Calculated properties

Task: estimate the HSE12s result for Cs2LiGaCl6 (space group Fm-3m, #225) (at 1 GPa).
Answer: calculated smallest direct gap 4.276 eV

Q: What does HSE06 give for CsNa2P (space group R3m, #160)?
A: The calculated smallest direct gap is 0.659 eV and the hole mass (harmonic mean over directions) is 0.713 m_e.

Task: estimate the HSE06 result for InAl4P3As2 (space group R3m, #160).
Answer: calculated smallest direct gap 2.626 eV

Task: estimate the r2SCAN0 result for Zn2Si2P3Sb (space group C2, #5).
Answer: calculated smallest direct gap 2.356 eV

Task: estimate the r2SCAN+rVV10 result for Al2SbBi (space group I-42d, #122).
Answer: calculated smallest direct gap 1.093 eV

Task: estimate the HSE06 result for MgCd5S6 (space group Cm, #8).
Answer: calculated smallest direct gap 2.444 eV

Q: What does HSE06 give for Si3O4 (space group P2_1/c, #14)?
A: The calculated smallest direct gap is 1.409 eV.

Q: What does PBEsol give for Na3HF2 (space group Immm, #71)?
A: The calculated smallest direct gap is 5.226 eV.

Q: What does HSE06 give for Ti2Ru3Sn (space group P-3m1, #164) (at the lattice parameters of Sc2Ru3Sn)?
A: The calculated smallest direct gap is 1.076 eV.

Q: What does r2SCAN give for Ba3CaSe4 (space group Cmmm, #65) (at the lattice parameters of Ba3CaTe4)?
A: The calculated smallest direct gap is 2.585 eV.

Task: estimate the DD-r2SCANH result for CdZnTe2 (space group R3m, #160) (+2.25% [1-100]/[0001] shear strain).
Answer: calculated smallest direct gap 1.753 eV

Q: What does WC give for Mg5CdS6 (space group C2/m)?
A: The calculated smallest direct gap is 2.003 eV.

Task: estimate the HISS result for Ga3AlN3As (space group R3m, #160) (at the lattice parameters of Ga3AlN3P).
Answer: calculated smallest direct gap 0.784 eV

Task: estimate the MS2 result for pyrite-type zinc diselenide.
Answer: calculated smallest direct gap 1.438 eV

Q: What does PBEsol+SOC give for KLuSe2 (space group P-3m1, #164)?
A: The calculated smallest direct gap is 2.198 eV.

Task: estimate the CAM-B3LYP result for Hg2Zn4S5Se (space group R3m, #160) ((0001)-plane biaxial strain: +1%).
Answer: calculated smallest direct gap 4.092 eV, energy relative to the unstrained cell 1.763 meV/atom and mean in-plane stress, positive in tension 1.239 GPa

Q: What does HSE06 give for CdZn7S8 (space group P3m1, #156)?
A: The calculated smallest direct gap is 2.838 eV.

Task: estimate the HSE06 result for In2Ga4NP4As (space group P1, #1) (biaxially strained by +1% in the (100) plane, cell otherwise fixed).
Answer: calculated smallest direct gap 0.944 eV, energy relative to the unstrained cell 2.558 meV/atom and mean in-plane stress, positive in tension 1.950 GPa

Task: estimate the HISS result for CsRbSn2O3 (space group R-3m, #166) ((10-10)-plane biaxial strain: -1.6%).
Answer: calculated smallest direct gap 1.906 eV, energy relative to the unstrained cell 2.455 meV/atom and mean in-plane stress, positive in tension -1.026 GPa

Q: What does HSE12 give for HgIn4Sb4S (space group R3m, #160) (+2% uniaxial strain parallel to [1-100])?
A: The calculated smallest direct gap is 0.372 eV, the energy relative to the unstrained cell is 1.801 meV/atom and the uniaxial stress, positive in tension is 0.887 GPa.

Task: estimate the HSE06 result for CsAgMgTe2 (space group I-4m2, #119) (uniaxially strained by +3% along [100], zero transverse strain).
Answer: calculated smallest direct gap 2.337 eV

Q: What does HSE03 give for In2Al2N3P (space group C2, #5)?
A: The calculated smallest direct gap is 1.154 eV.

Q: What does HSE06 give for Mg4TeSe3 (space group Pm-3m, #221) ((111)-plane biaxial strain: -2%)?
A: The calculated smallest direct gap is 1.929 eV, the energy relative to the unstrained cell is 7.455 meV/atom and the mean in-plane stress, positive in tension is -2.806 GPa.

When Ta2O5 (Amm2) is measured, the band gap is 4.0 eV (powder, diffuse reflectance).
Q: What does r2SCAN+SOC give for B-ditantalum pentoxide (space group C2/c, #15)?
A: The calculated smallest direct gap is 3.836 eV.

Q: What does rev-vdW-DF2 give for Na2AgAsTe4 (space group I-4, #82)?
A: The calculated smallest direct gap is 0.360 eV.

Q: What does r2SCAN+rVV10 give for Ag2CdSnSTe3 (space group Cm, #8)?
A: The calculated smallest direct gap is 0.248 eV.

Task: estimate the HSE06 result for LaCuSe2 (space group Pmma, #51) (at the lattice parameters of LaCuS2).
Answer: calculated smallest direct gap 1.056 eV

Q: What does HSE12 give for Ca2AsPS6 (space group R3, #146) ((0001)-plane biaxial strain: +0.5%)?
A: The calculated smallest direct gap is 3.866 eV.

Task: estimate the GW (G0W0@PBE) result for YGa4ScN6 (space group P3m1, #156) (at the lattice parameters of YGa4AlN6).
Answer: calculated smallest direct gap 3.319 eV

Q: What does HSE06 give for CdInGaSe2Te2 (space group C2, #5) (at 3 GPa)?
A: The calculated smallest direct gap is 1.886 eV.

In the lab, unstrained Ca2InSbO6 (P21/c) shows a band gap of 4.5 eV (powder, diffuse reflectance).
Q: What does PBEsol give for Ca2InSbO6 (space group C2/m, #12) ((100)-plane biaxial strain: -0.8%)?
A: The calculated smallest direct gap is 2.491 eV.

Q: What does HSE06 give for InGa2Al2Sb5 (space group Imm2, #44)?
A: The calculated smallest direct gap is 1.114 eV.